Simulation summary

MnSe (manganese selenide) (R-3m), +2% isotropic strain within the (11-20) plane; HSEsol; calculated energy band gap 1.92 eV [experimental value: unstrained MnSe (NaCl type, Fm-3m): band gap 2.5 eV]
4H-SiC, (0001)-plane biaxial strain: +2.25%, cell clamped out of plane; GW (G0W0@PBEsol); calculated energy band gap 3.03 eV [experimental value: unstrained SiC (4H, P63mc): band gap 3.1 eV (298 K)]
cubic Ag2O (Pn-3m); MS2; volume per atom 17.6 Å³ per atom [experimental value: volume 17.50 Å³/atom (diffraction)]
Na2CO3 (P6_3/mmc), +1.5% isotropic strain within the (0001) plane; WC; harmonic mean of the directional hole effective masses 2.181 m_0
GaAl3O6 (gallium aluminum oxide) (R-3); DFT-PBEsol; volume per atom 9.4 Å³ per atom
Sn4S4Se3Te (P3m1), under uniaxial strain of +1% in the [11-20] direction; PBE+D3(BJ); mean density of states in a window of roughly ±0.4 eV centred on EF 0.160 states/eV per atom; E_strain 0.594 meV per atom; σ_uniaxial (tensile > 0) 0.819 GPa
Sc2FeO3S (P-6m2), ferromagnetic (0001) sheets with alternating magnetization; DFT-PBE; net magnetic moment μ 0.00 Bohr magnetons per atom
Mn2CoNiGe2 (manganese cobalt nickel germanide) (P-6m2), (0001)-plane biaxial strain: -1.5%, cell clamped out of plane; rev-vdW-DF2; net magnetic moment μ 0.90 Bohr magnetons per atom
ferroelectric NaNO2, under uniaxial strain of +2% in the [010] direction; DFT-PBE (remark: without LO-TO splitting); ω_max(Γ) 1314 cm⁻¹ [experimental value: unstrained NaNO2 (ferroelectric, Imm2): highest zone-centre phonon 1320 cm⁻¹ (298 K, nu1 internal mode, A1; only TO frequencies listed)]
Sn (I4/mmm); DFT (r2SCAN); lowest optical-branch frequency at the BZ center (negative for an imaginary mode) 41.92 cm⁻¹
Mn2Ta2O7 (manganese tantalum oxide) (Fd-3m); DFT-PBE (remark: not the ground state); harmonic mean of the directional hole effective masses 1.869 m_0; maximum spin magnetic moment on a single atom 4.550 μB
Ga4SbP4As (R3m); DFT-PBEsol; mean density of states in a window of roughly ±0.2 eV centred on EF 0.300 states/eV per atom
Ga5AlN6 (gallium aluminum nitride) (Pm); DFT (LDA); volume per atom 11.0 Å³ per atom
Sc-Ga-Al compound Sc2GaAl (Cmmm); MACE-MPA-0 (machine-learned potential) (remark: without LO-TO splitting); ω_max(Γ) 290 cm⁻¹
Pd-Au-In compound PdAu2In3 (R3m), (0001)-plane biaxial strain: +1.5%, cell clamped out of plane; DFT-PBE; avg. NN distance rNN 2.782 Å; min. In–1NN distance 2.737 Å; longest In–X distance (X = first-shell neighbor) 3.534 Å
Sc2InGaN4 (scandium indium gallium nitride) (Pmm2), +0.5% isotropic strain within the (001) plane; DFT-PBE (remark: doubtful); harmonic mean of the directional hole effective masses 0.621 m_0
Ta2Nb5C7 (C2/m), C2/m order with 33% unlike pairs; PW91 (remark: doubtful: it includes the strain energy of another functional's geometry); formation energy from the elements -0.63 eV/atom
Zn6SnSe7 (zinc tin selenide) (I4/mmm); PET-OMat-S (machine-learned potential); formation energy from the elements -0.38 eV/atom
Y2CdZrO6 (yttrium cadmium zirconium oxide) (P2_1/c), under uniaxial strain of +3% in the [100] direction; DFT-PBE; volume per atom 14.4 Å³ per atom
Na2PdC2 (P-3m1); rSCAN; calculated energy band gap 0.99 eV [experimental value: smallest direct gap 2.09 eV (powder, diffuse reflectance)]
ScIn2GaN4 (scandium indium gallium nitride) (P3m1); DFT-PBE; calculated minimum direct band gap 0.834 eV
Sc-Cu-Ga compound Sc2CuGa8 (P4/mmm); DFT-PBE; mean density of states in a window of roughly ±0.4 eV centred on EF 0.390 states/eV per atom
NaNbO2S (P4/mmm), P = 5 GPa; SCAN (remark: doubtful); effective mass of electrons 0.27 m_0
ZrTiO2 (P-6); SevenNet-l3i5 (machine-learned potential) (remark: without LO-TO splitting); ω_max(Γ) 600 cm⁻¹